Computed values

| Compound | Space group | Case | experiment | Theory | Remark | Result |
|---|---|---|---|---|---|---|
| Hf2SnSiO8 | Pmmm, No. 47 | - | - | PBEsol | - | volume 11.3 Å³ per atom |
| Sr2PbTi3O9 | P4/mmm, No. 123 | +0.5% (001) biaxial strain | - | PBE | doubtful | hole mass (harmonic mean over directions) 1.518 m_e |
| Ti4TaW3C4 | Cm, No. 8 | +2% (001) biaxial strain | - | PBEsol | - | calculated band gap 0.00 eV |
| InGaAlP3 | P3m1, No. 156 | - | - | PET-OMat-S (machine-learned potential) | without LO-TO splitting | top optical phonon 423 cm⁻¹ |
| 1T-PtSe2 | P-3m1, No. 164 | - | - | r²SCAN+rVV10 | doubtful | mean Fermi velocity 4.102 10⁵ m/s |
| PbSiCSn | R3m, No. 160 | - | - | rev-vdW-DF2 | - | density of states within about 0.2 eV of the Fermi level 0.284 states/eV per atom |
| WV2MoO10 | P-4 | -1% uniaxial strain along [100] | - | LDA+U | - | net moment 0.14 μB per atom |
| NbS2 | - | two-dimensional (2D) nanosheet, using the NbSe2 cell parameters | - | PBE | without LO-TO splitting | top optical phonon 370 cm⁻¹ |
| Mg3CdO4 | Pm-3m, No. 221 | - | - | HSE06 | - | calculated band gap 2.70 eV |
| CuAl5 | P-3m1, No. 164 | - | - | PBE | - | density of states within about 0.4 eV of the Fermi level 0.370 states/eV per atom |
| KLaFeBiO6 | F-43m, No. 216 | - | - | PW91 | - | net moment 0.29 μB per atom |
| Hg2SnSe2Te | Imm2, No. 44 | - | - | PBEsol | - | energy of formation -0.21 eV per atom |
| Ge5HfN8 | R-3m, No. 166 | - | - | SevenNet-l3i5+D3(BJ) (machine-learned potential) | - | lowest optical phonon at the zone centre (negative if imaginary) 72.68 cm⁻¹ |
| LiCuMn2O4 | P-1, No. 2 | -3.6% equibiaxial strain in (001), other strain components zero | - | PET-OMat-S (machine-learned potential) | - | energy relative to the unstrained cell 23.89 meV/atom; mean in-plane stress, positive in tension -9.485 GPa |
| corundum-type Ti2O3 | R-3c, No. 167 | -1% (10-10) biaxial strain | unstrained Ti2O3 (R-3c): volume 10.53 Å³/atom (diffraction) | MACE-MPA-0 (machine-learned potential) | - | volume 10.5 Å³ per atom |
| Sb2GaP2As | Imm2, No. 44 | using the In2GaP2As cell parameters | - | PBE | - | density of states within about 0.2 eV of the Fermi level 0.553 states/eV per atom |